Computed values

- Y4SbBi3 in P2/c, neutral Y-site vacancy (next to 4 Bi and 2 Sb), 32 atoms per supercell: HISS density of states N(E) averaged over approximately E_F ± 0.4 eV 0.243 states/eV per atom
- WNi4 in C2/m: HISS (remark: doubtful: it relaxed to a cell whose proportions differ from the given one's by over 8%) density of states N(E) averaged over approximately E_F ± 0.4 eV 0.356 states/eV per atom, spin polarization near the Fermi level -7.00 %, maximum local spin moment 0.975 μB
- Ru2Zn11In in C2, far pair: r2SCAN+D3(BJ)-ATM+SOC density of states N(E) averaged over approximately E_F ± 0.4 eV 0.357 states/eV per atom
- PtPd2Cu9 in P4/mmm, neutral Pd-site vacancy, 48 atoms per supercell: HSE06 density of states N(E) averaged over approximately E_F ± 0.4 eV 0.243 states/eV per atom
- Y8BTe4Se3 in R-3m, I-on-Te substitution (site 1 of 2), 1 out of 8: HSE06 density of states N(E) averaged over approximately E_F ± 0.4 eV 0.311 states/eV per atom
- Ru3PtNi3Ge4 in P3m1, neutral Ni-site vacancy (site 3 of 3), 33 atoms per supercell: r²SCAN density of states N(E) averaged over approximately E_F ± 0.4 eV 0.708 states/eV per atom
- CaV3Sb4 in Fmmm, Nb-on-vanadium substitution (site 1 of 2), 1 out of 12: r2SCAN+SOC density of states N(E) averaged over approximately E_F ± 0.4 eV 0.746 states/eV per atom
- PtPbAsO6 in P312, neutral O interstitial, 27-atom cell: r²SCAN density of states N(E) averaged over approximately E_F ± 0.4 eV 0.202 states/eV per atom
- VMo2CrN4 in P-6m2, W-on-Mo substitution, 1 out of 8: WC density of states N(E) averaged over approximately E_F ± 0.4 eV 0.480 states/eV per atom
- Ta3NbW2Ru2 in Pmm2, neutral antisite Ta on the Ru sublattice, 32 atoms per supercell: HSEsol density of states N(E) averaged over approximately E_F ± 0.4 eV 0.381 states/eV per atom
- Ta3Mo5 in Im-3m, W-on-Mo substitution (next to 8 Mo), 1 out of 20: PBEsol density of states N(E) averaged over approximately E_F ± 0.4 eV 0.576 states/eV per atom
- Ti2Sn in P63/mmc, Lu-on-Ti substitution (11-fold site), 25% Lu-doped: PBEsol density of states N(E) averaged over approximately E_F ± 0.4 eV 0.985 states/eV per atom
- IrPdCuGa in F-43m, Cd-on-Ga substitution, 1 out of 8: HSEsol density of states N(E) averaged over approximately E_F ± 0.4 eV 0.299 states/eV per atom
- Ta6PtSn in Pm-3, neutral antisite Pt on the Sn sublattice, 32 atoms per supercell: HSE06 density of states N(E) averaged over approximately E_F ± 0.4 eV 0.736 states/eV per atom
- NiAl5 in I4/mcm, Si-on-Al substitution (10-fold site), 1 out of 40: optB86b-vdW density of states N(E) averaged over approximately E_F ± 0.4 eV 0.291 states/eV per atom
- Ba3Ga2Al3 in P63/mmc, La-on-Ba substitution (14-fold site), 1 out of 12: r²SCAN density of states N(E) averaged over approximately E_F ± 0.4 eV 0.396 states/eV per atom
- BaPt4Al6 in P-6m2, neutral Pt-site vacancy (8-fold site), 33 atoms per supercell: SOGGA density of states N(E) averaged over approximately E_F ± 0.4 eV 0.374 states/eV per atom
- Hf2TiNbSi8 in C222: AM05 density of states N(E) averaged over approximately E_F ± 0.4 eV 0.271 states/eV per atom
- TiWB2 in Amm2, neutral antisite Ti on the W sublattice, 28 atoms per supercell: mBEEF density of states N(E) averaged over approximately E_F ± 0.4 eV 0.228 states/eV per atom
- ZrTiAu2In4 in Cmmm: LDA (VWN) density of states N(E) averaged over approximately E_F ± 0.4 eV 0.500 states/eV per atom
- La4Ru4AlGa in C2: PBEsol density of states N(E) averaged over approximately E_F ± 0.4 eV 0.635 states/eV per atom, Hill-averaged shear modulus G_H 22.92 GPa, aggregate Young's modulus Y (VRH) 63.69 GPa, maximum zone-centre phonon frequency ω_max of the modelled cell 330.9 1/cm, excess enthalpy over a mechanical mixture of C2/c La2Ru2Al and C2/c La2Ru2Ga 0.320 meV per atom, Poisson's ratio (Voigt–Reuss–Hill average) 0.390
- TiRuNiAl in F-43m, neutral antisite Al on the Ni sublattice, 32 atoms per supercell: HSEsol density of states N(E) averaged over approximately E_F ± 0.4 eV 0.512 states/eV per atom
- NbSi4C5 in I-4m2: SCAN+rVV10 density of states N(E) averaged over approximately E_F ± 0.4 eV 0.287 states/eV per atom
- Ti2CrIr2CoGa2 in P-4m2, Cu substituting for Cr, 1 in 4: r2SCAN+rVV10 density of states N(E) averaged over approximately E_F ± 0.4 eV 0.357 states/eV per atom, spin polarization near the Fermi level 13.59 %, total magnetic moment per cell 13.89 μB, maximum local spin moment 3.249 μB
- IrSn2Pb2 in Pnc2: SCAN+rVV10 density of states N(E) averaged over approximately E_F ± 0.4 eV 0.392 states/eV per atom
- TaCoSi in Pnma, neutral Co vacancy, 24-atom cell: PBEsol density of states N(E) averaged over approximately E_F ± 0.4 eV 0.534 states/eV per atom
- PtAgCuAl3 in Pmm2: HISS density of states N(E) averaged over approximately E_F ± 0.4 eV 0.338 states/eV per atom
- D019 Fe3Ge in P63/mmc: r²SCAN density of states N(E) averaged over approximately E_F ± 0.4 eV 0.572 states/eV per atom, spin polarization near the Fermi level -26.59 %, maximum local spin moment 2.680 μB [measured: ordered moment 2 μB (hexagonal kagome, Mn3Sn type, for Fe)]
- UPtAl in P-62m, neutral Pt-site vacancy (next to 6 Al and 3 U), 27 atoms per supercell: MS-B86bl density of states N(E) averaged over approximately E_F ± 0.4 eV 1.680 states/eV per atom, spin polarization near the Fermi level 60.07 %, total magnetic moment per cell 18.7 μB, maximum local spin moment 2.059 μB
- Mg3TaPd4 in P4/mmm, Nb-on-Ta substitution, 1 out of 4: r2SCAN+D3(BJ)-ATM density of states N(E) averaged over approximately E_F ± 0.4 eV 0.404 states/eV per atom
- LaRuGe in P4/nmm, neutral Ru-site vacancy, 24 atoms per supercell: HSE06 density of states N(E) averaged over approximately E_F ± 0.4 eV 0.593 states/eV per atom
- Ti2NbCo6Pt3 in Pm, Fe substituting for Pt (next to 8 Co, 2 Nb and 2 Ti), 1 in 6: PBEsol density of states N(E) averaged over approximately E_F ± 0.4 eV 0.963 states/eV per atom, spin polarization near the Fermi level -7.66 %, total magnetic moment per cell 2.994 μB, maximum local spin moment 1.514 μB